- IO₂F (Cc), (010) biaxial strain, ε = +1%: HSE06+D3(BJ) (remark: doubtful: it relaxed to a cell whose proportions differ from the given one's by over 8%) computed band gap 4.4 eV
- Sr₂Mg₃O₅ (Immm), uniaxially strained by +1.6% along [001]: r²SCAN+D3(BJ)-ATM average high-frequency dielectric constant 3.438, orientationally averaged refractive index in the long-wavelength limit 1.854
- Mn₄Zn₃GaPb₄ (Amm2): DFT (PBEsol) (remark: not the ground state) heat of formation 0.2 eV atom⁻¹
- BeLiVO₄ (I4̄): DFT (r2SCAN) lowest optical phonon frequency at Γ (imaginary shown as negative) 227.8 cm^-1, average high-frequency dielectric constant 3.352, orientationally averaged refractive index in the long-wavelength limit 1.831, optical anisotropy Δn (n_e − n_o) -0.013
- PdPtAgGa (I4/mmm), (001) biaxial strain, ε = -2%: MACE-MPA-0 (machine-learned potential) energy relative to the unstrained structure 4.306 meV atom⁻¹, average in-plane stress (tensile positive) -2.328 GPa
- LiIO₃ (P6₃), (0001) biaxial strain, ε = +1.6%: DFT (r2SCAN) lowest optical phonon frequency at Γ (imaginary shown as negative) 82.82 cm^-1, average lattice thermal conductivity at 300 K 1.692 W/(m·K), phonon thermal conductivity perpendicular to the c-axis at 300 K 1.633 W/(m·K), lattice thermal conductivity in the c direction at 300 K 1.811 W/(m·K), isotropic average of the lattice thermal conductivity tensor at 300 K in the absence of isotopic disorder 1.695 W/(m·K); vs measured: unstrained LiIO3 (P63): thermal conductivity = 1.27 W/(m K) (in the basal plane, 300 K), thermal conductivity = 0.65 W/(m K) (along c, 298 K); unstrained LiIO3 (α, P63): thermal conductivity = 1.27 W/(m K) (single crystal, in the basal plane)
- TaNbW₂ (Fm3̄m): RPA@r²SCAN heat of formation -0.1 eV atom⁻¹
- Cr₂AlB (P6₃/mmc), uniaxially strained by -1.6% along [112̄0]: DFT (r2SCAN) lowest optical phonon frequency at Γ (imaginary shown as negative) 117.8 cm^-1